With PET-MAD-S 1.6+D3(BJ) (machine-learned potential), we obtain for magnesium telluride in Fm3̄m, #225 (started as rocksalt) a shear modulus (Hill average) of 32.62 GPa, a Young's modulus (Hill average) of 79.55 GPa, an elastic constant C11 of 95.89 GPa, an elastic constant C12 of 22.91 GPa and an elastic constant C44 of 30.27 GPa.
With PET-MAD-S 1.6 (machine-learned potential), we obtain for ScGaAl₄N₆ in Cm, #8 a shear modulus (Hill average) of 99.10 GPa and a Young's modulus (Hill average) of 252.7 GPa.
Calculations on TaN in P-6m2 (on the lattice of WN) with PET-MAD-S 1.6 (machine-learned potential) yield a shear modulus (Hill average) of 267.3 GPa, a Young's modulus (Hill average) of 639.5 GPa, an elastic constant C11 of 717.9 GPa, an elastic constant C12 of 217.2 GPa, an elastic constant C13 of 121.5 GPa and an elastic constant C33 of 801.7 GPa. When unstrained TaN (ε, P-62m) is measured, the Young's modulus is 575.65 GPa (293 K).
With SevenNet-l3i5 (machine-learned potential), we obtain for Mn₂Fe₄HgGe in R3̄m, #166 (remark: not the ground state; doubtful: it relaxed to a cell whose proportions differ from the given one's by over 8%) a shear modulus (Hill average) of 34.96 GPa, a Young's modulus (Hill average) of 97.78 GPa, an elastic constant C11 of 324.4 GPa, an elastic constant C12 of 232.3 GPa, an elastic constant C13 of 146.2 GPa and an elastic constant C33 of 123.2 GPa.
With PET-MAD-S 1.6 (machine-learned potential), we obtain for YSc2InN4 in I4/mmm a shear modulus (Hill average) of 122.5 GPa, a Young's modulus (Hill average) of 300.2 GPa, an elastic constant C11 of 330.9 GPa, an elastic constant C12 of 93.02 GPa, an elastic constant C13 of 113.6 GPa and an elastic constant C33 of 337.8 GPa.
With SevenNet-0+D3(BJ) (machine-learned potential), we obtain for LuSbO4 in P21212 a shear modulus (Hill average) of 61.53 GPa, a Young's modulus (Hill average) of 163.5 GPa, a Poisson's ratio (Hill average) of 0.329, a longitudinal speed of sound in a polycrystal of 5.488 km/s, a transverse speed of sound in a polycrystal of 2.772 km/s and an elastic Debye temperature of 399.0 K.
With GGA-PBE, we obtain for ordered InP₀.₂₅As₀.₅Sb₀.₂₅ in Amm2, #38 (remark: doubtful) a shear modulus (Hill average) of 23.94 GPa, a Young's modulus (Hill average) of 61.30 GPa, a Poisson's ratio (Hill average) of 0.281, a Vickers hardness (empirical estimate) of 3.614 GPa, a longitudinal speed of sound in a polycrystal of 3.888 km/s and a transverse speed of sound in a polycrystal of 2.147 km/s.
Calculations on hafnium oxide in I4/m, #87 with GGA-PBEsol yield a shear modulus (Hill average) of 46.02 GPa, a Young's modulus (Hill average) of 121.1 GPa, an elastic constant C11 of 173.5 GPa, an elastic constant C12 of 115.8 GPa, an elastic constant C13 of 47.88 GPa and an elastic constant C33 of 217.9 GPa. As measured, HfO2 (P21/c) has a shear modulus of 109.2 GPa (powder, sonic resonance at room temperature). As measured, HfO2 (monoclinic, P21/c) has a Young's modulus of 240 GPa (298 K).
Calculations on In₅BN₆ in Cm, #8 with GFN1-xTB (tight binding) yield a shear modulus (Hill average) of 40.49 GPa, a Young's modulus (Hill average) of 106.8 GPa, a Poisson's ratio (Hill average) of 0.319, a longitudinal speed of sound in a polycrystal of 4.973 km/s, a transverse speed of sound in a polycrystal of 2.564 km/s and an elastic Debye temperature of 346.4 K.
Calculations on anti-Ruddlesden–Popper Ba₄As₂O in I4/mmm, #139 with PET-OMat-S+D3(BJ) (machine-learned potential) yield a shear modulus (Hill average) of 23.78 GPa, a Young's modulus (Hill average) of 59.89 GPa, an elastic constant C11 of 88.28 GPa, an elastic constant C12 of 18.72 GPa, an elastic constant C13 of 21.50 GPa and an elastic constant C33 of 73.96 GPa.
With Stillinger-Weber (force field), we obtain for ordered Hg₀.₈Zn₀.₂Se₀.₂Te₀.₈ in I4̄, #82 a shear modulus (Hill average) of 16.05 GPa, a Young's modulus (Hill average) of 43.11 GPa, an elastic constant C11 of 64.89 GPa, an elastic constant C12 of 35.20 GPa, an elastic constant C13 of 37.36 GPa and an elastic constant C33 of 61.75 GPa.
With PET-OMat-S (machine-learned potential), we obtain for MgCu₂SiS₄ in Pmn2₁, #31 a shear modulus (Hill average) of 29.72 GPa, a Young's modulus (Hill average) of 78.69 GPa, a Poisson's ratio (Hill average) of 0.324, a longitudinal speed of sound in a polycrystal of 5.819 km/s, a transverse speed of sound in a polycrystal of 2.971 km/s and an elastic Debye temperature of 371.6 K.
With Stillinger-Weber (force field), we obtain for Cd4Zn3SeTe6 in R3m a shear modulus (Hill average) of 21.47 GPa, a Young's modulus (Hill average) of 56.18 GPa, an elastic constant C11 of 83.85 GPa, an elastic constant C12 of 35.79 GPa, an elastic constant C13 of 30.85 GPa and an elastic constant C33 of 77.71 GPa.
Calculations on zinc oxide in R3̄m, #166 (on the lattice of NiO) with MACE-MPA-0 (machine-learned potential) yield a shear modulus (Hill average) of 81.05 GPa, a Young's modulus (Hill average) of 218.5 GPa, an elastic constant C11 of 335.4 GPa, an elastic constant C12 of 192.1 GPa, an elastic constant C44 of 88.01 GPa and a Poisson's ratio (Hill average) of 0.348. In experiments on unstrained ZnO (P63mc), the Young's modulus is 124 GPa (298 K) and the Poisson's ratio is 0.351 (ceramic, 298 K, 0.5% porosity). In experiments on unstrained ZnO (wurtzite, P63mc), the shear modulus is 46.3 GPa (single crystal, 298 K, Hill average from single-crystal constants, ultrasonic pulse).
Calculations on TiCuSb in P63/mmc with SevenNet-l3i5 (machine-learned potential) yield a shear modulus (Hill average) of 31.14 GPa, a Young's modulus (Hill average) of 86.66 GPa, an elastic constant C11 of 190.8 GPa, an elastic constant C12 of 151.4 GPa, an elastic constant C13 of 99.84 GPa and an elastic constant C33 of 149.9 GPa.
Calculations on aluminum nitride in Fm3̄m, #225 with GGA-PBEsol yield a shear modulus (Hill average) of 236.3 GPa, a Young's modulus (Hill average) of 543.3 GPa, an energy relative to the zinc blende structure of 43.49 meV/atom, a Poisson's ratio (Hill average) of 0.150 and a longitudinal speed of sound in a polycrystal of 11.86 km/s. Experimentally, AlN (P63mc) has a shear modulus of 135 GPa (isotropic average of measured elastic constants), a Young's modulus of 320 GPa (ceramic) and a Poisson's ratio of 0.24 (ceramic, substrate material). Experimentally, AlN (wurtzite, P63mc) has a longitudinal speed of sound of 10.127 km/s.